Calculated properties

Crystal  Symmetry  Case  Theory  Remark  Result  measured
tetragonal NiBiNO  P4/nmm, #129  under 3 GPa pressure  HSEsol  -  computed band-gap energy 0.00 eV  -
tetragonal ScSiGeTaO8  I-4m2, #119  (001)-plane biaxial strain: +1.6%  DFT-r2SCAN  -  perpendicular strain ε⊥ along the (001) normal -0.968 %  -
monoclinic C6Cl2N4S2  P2_1/c, #14  under 4 GPa pressure  HSE06+D3  -  length of lattice vector a 3.529 angstrom; b lattice parameter 7.244 angstrom; c lattice constant 14.94 angstrom; ρ_calc 2.345 g cm⁻³; mean nearest-neighbour (NN) spacing 1.431 angstrom; shortest S–neighbor distance in the first coordination shell 1.577 angstrom  C6Cl2N4S2 (P21/c): a = 3.842, b = 7.434 Å (single crystal, 293 K, single-crystal X-ray diffraction, on the paper's own axes)
cubic Hf2Co6B  Fm-3m, #225  -  MACE-MPA-0 (machine-learned potential)  -  average volume per atom 12.0 Å³/atom  -
Hf2Ni4ZnGa  P-3m1  -  LAK  doubtful: it includes the strain energy of another functional's geometry  formation energy per atom -0.42 eV atom⁻¹  -
orthorhombic Ag2SiO3  P2_12_12_1, #19  (001)-plane biaxial strain: -0.75%  DFT-PBEsol  -  average volume per atom 13.1 Å³/atom  unstrained Ag2SiO3 (P212121): volume 13.35 Å³/atom (diffraction)
monoclinic Mg2HgO3  P2/m, #10  -  rSCAN  doubtful: the gap is so narrow that the bands may be crossed or inverted  computed minimum direct band gap 0.290 eV  -
monoclinic Ta2Nb4As3Bi3  Cm, #8  -  DFT-r2SCAN  -  average volume per atom 20.2 Å³/atom  -